First-principles data

compound  space group  theory  volume [A^3/atom]  experimental value
monoclinic FeIn<sub>2</sub>SiSe<sub>6</sub>  C2  r2SCAN+rVV10  27.2  -
ScSi3N5  I4/m  r2SCAN  11.7  -
tetragonal BaCu<sub>3</sub>O<sub>4</sub>  P4/mmm  r2SCAN+U  15.0  BaCu3O4 (Cmmm): volume = 14.97 Å³/atom (diffraction)
orthorhombic NaTiHg  Pbcm  r2SCAN  22.5  -
orthorhombic BaSrAuN  Cmcm  r2SCAN+rVV10  24.9  -
orthorhombic SrZnGa<sub>2</sub>S<sub>5</sub>  Pca2<sub>1</sub>  r2SCAN  22.9  -
ZnZrTe3  Pm  r2SCAN+rVV10  29.6  -
tetragonal NiAu<sub>2</sub>As<sub>2</sub>  P4/mmm  r2SCAN+rVV10  17.2  -